{"formula": "Hf2AgZn2", "sg": "P4/mbm", "case": "(101) surface plane, 10.2 Å thin film", "xc": "hybrid DFT (HSE06)", "density of states N(E) averaged over approximately EF ± 0.2 eV [states/eV per atom]": 0.586}
{"formula": "NdCuGa3", "sg": "I4mm", "xc": "SOGGA", "density of states N(E) averaged over approximately EF ± 0.2 eV [states/eV per atom]": 1.253, "spin polarisation near the Fermi level [%]": 74.98, "largest local magnetic moment (spin contribution) [μ_B]": 3.045, "measured": "ordered moment = 2.13 μB (single crystal, for Nd, 0.3 K, single-crystal neutron diffraction)"}
{"formula": "Ta2Mo13", "sg": "P-1", "xc": "DFT (r2SCAN)", "a-axis lattice constant [Å]": 5.252, "lattice parameter b [Å]": 7.082, "cell length c [Å]": 7.090}
{"formula": "LN-type ZnTiO3", "xc": "hybrid DFT (HSE06)", "computed widest DOS gap near the Fermi level EF [eV]": 4.556, "computed HOMO-LUMO energy gap ΔEHL [eV]": 4.556, "measured": "ZnTiO3 (R-3): band gap = 3.1 eV"}